Simulation summary

Formula & Symmetry & Case & measured & Method & Remark & Result \\
\hline
ZrAgAl intermetallic & P$\bar{6}$2m, no. 189 & - & - & DFT-r2SCAN & - & lowest zone-centre optic mode frequency (negative when imaginary) 90.73 cm-1 \\
ordered ScBiTe$_{0.5}$Se$_{0.5}$ & P4mm, no. 99 & (100) biaxial strain, ε = +1% & - & DFT-HSE06 & - & strain energy per atom 1.487 meV atom⁻¹; ⟨σ$_{∥}$⟩ (tension positive) 0.995 GPa \\
C2H6N10O2 & P-1 & - & volume = 8.77 Å³/atom (298 K, diffraction) & HSE06+D3 & - & volume per atom 9.0 Å^3/atom \\
cesium manganese cobalt chloride (CsMnCoCl$_{6}$) & P312, no. 149 & - & - & DFT-PBEsol & - & volume per atom 28.2 Å^3/atom \\
MgPb4SSe4 & I4/m & - & - & PET-OMAD-S (machine-learned potential) & without LO-TO splitting & highest optical phonon frequency at Γ 213 cm-1 \\
ordered Ag$_{2}$GeS$_{2}$Te$_{0.5}$Se$_{0.5}$ & Cm, no. 8 & (001) biaxial strain, ε = +2% & - & PET-MAD-S 1.6 (machine-learned potential) & - & volume per atom 24.9 Å^3/atom \\
ordered Pb$_{2}$ZnSe$_{1.5}$Te$_{1.5}$ & C2/m, no. 12 & - & - & DFT (LDA) & - & m$_{e}$* 0.14 m0 \\
tungsten palladium nickel germanide (WPdNi$_{2}$Ge$_{2}$) & P4mm, no. 99 & shear strain of +1.12% between the [110] and [001] directions & - & DFT-HSE06 & - & DOS within ~0.2 eV of E$_{F}$ 0.443 states/eV per atom; strain energy per atom 0.320 meV atom⁻¹; σ$_{shear}$ 0.688 GPa \\
CoNi$_{12}$Au$_{3}$ intermetallic & P4/mmm, no. 123 & at the lattice parameters of CoNi$_{12}$Cu$_{3}$ & - & DFT-r2SCAN & - & average nearest-neighbour interatomic distance 2.428 angstrom; mean bond length between the Au site and its 12 nearest neighbours 2.496 angstrom \\
IrRh$_{6}$In intermetallic & P4/mmm, no. 123 & - & - & DFT-r2SCAN & - & volume per atom 14.5 Å^3/atom \\
SeTe$_{2}$ & R3m, no. 160 & under 1 GPa pressure & - & DFT (LDA) & - & volume per atom 27.7 Å^3/atom \\
GaVO$_{4}$ (gallium orthovanadate) & Pnc2, no. 30 & at the lattice parameters of GaNbO$_{4}$ & - & DFT-PBEsol & - & calculated minimum direct band gap 1.794 eV \\